With WC, we obtain for a (11-20) thin film of Zr (about 8 Å thick, with Hf for the outermost Zr) a near-Fermi-level density of states (DOS, window half-width ≈ 0.2 eV) of 1.203 states/eV per atom. Calculations on neutral antisite gallium on the aluminum sublattice (site 1 of 2) in GaAl2N3 in No. 156 (24-atom cell) with DFT (PBEsol) yield an average outward displacement of the defect's nearest neighbors of 0.044 Å and a largest displacement of a host atom of 0.047 Å. Measurements on CdSe (phase not stated) find an ionisation energy of 6.62 eV (single crystal, (110) face, 1x1 surface). Calculations on the (110) surface of zinc-blende CdSe in F-43m (6.6 Å film) with DFT-LDA yield an ionisation energy of 5.73 eV. Calculations on the (110) face of CdIn in No. 129 (6.7 Å film) with PW91 yield an electron work function of 3.85 eV. With DFT (PBEsol), we obtain for a substitutional gallium impurity at the cobalt site in Heusler MnCo2Si in No. 225 (1 in 16) a near-Fermi-level density of states (DOS, window half-width ≈ 0.4 eV) of 0.397 states/eV per atom, a spin polarization near the Fermi level of 43.40 %, a net magnetic moment of the simulation cell (spin only) of 40 μ_B and a highest spin moment of any atom of 2.997 μ_B. Calculations on the (11-20) face of PdNi in No. 166 (5.3 Å film) with DFT (PBE) yield an electron work function of 4.44 eV. Measurements on bulk LaNbO4 (monoclinic fergusonite, C2/c) find a band gap of 4.35 eV (powder, UV-vis diffuse reflectance). Calculations on the (001) face of scheelite LaNbO4 (8.6 Å film) with PBE0@PBE yield a calculated Eg of 6.70 eV. With r2SCAN meta-GGA, we obtain for a neutral oxygen vacancy (5-fold site) in BaSrTi2O6 in No. 160 (40-atom cell) (remark: doubtful: the moment doesn't fit the electron count, so bands are partly filled on this k-mesh) a net magnetic moment of the simulation cell (spin only) of 1.266 μ_B and a highest spin moment of any atom of 0.151 μ_B. Calculations on the (11-20) face of NiAs-type TiAs (5.4 Å film) with DFT (PBEsol) yield a near-Fermi-level density of states (DOS, window half-width ≈ 0.4 eV) of 0.806 states/eV per atom. With r2SCAN meta-GGA, we obtain for the (010) face of marcasite CrSb2 (10.3 Å film) (remark: not the ground state) a near-Fermi-level density of states (DOS, window half-width ≈ 0.2 eV) of 0.434 states/eV per atom, a spin polarization near the Fermi level of 38.38 % and a highest spin moment of any atom of 3.516 μ_B. Calculations on the (100) face of alpha-TiPt (6.9 Å film) with WC yield a near-Fermi-level density of states (DOS, window half-width ≈ 0.2 eV) of 1.219 states/eV per atom. Calculations on an atomically thin sheet of TaSnSe4 in No. 10 (2 layers) with rVV10 (remark: doubtful: the cells may differ in a second way, such as a distortion that only some of them made, so their differences needn't come from the stated change) yield a near-Fermi-level density of states (DOS, window half-width ≈ 0.2 eV) of 0.402 states/eV per atom. Calculations on a substitutional silicon impurity at the aluminum site (next to 12 Al) in ZnAl2 in No. 164 (1 in 16) with DFT (PBEsol) yield a substitutional energy of 0.26 eV. With r2SCAN meta-GGA, we obtain for In3AlGa2P3As3 in No. 157 a formation energy from the elements of -0.40 eV/atom. Calculations on Sc2CO in R-3m with SCAN yield a near-Fermi-level density of states (DOS, window half-width ≈ 0.4 eV) of 0.077 states/eV per atom. With DFT (PBEsol), we obtain for InScAl2O6 in No. 146 a calculated density of 5.148 g/cm³, a mean nearest-neighbour distance of 1.925 Å, a lattice parameter a of 5.110 Å, a unit-cell parameter c of 13.25 Å, an average distance from Sc to its 6 nearest neighbors of 2.129 Å and an average distance from Al to its 6 nearest neighbors of 1.931 Å.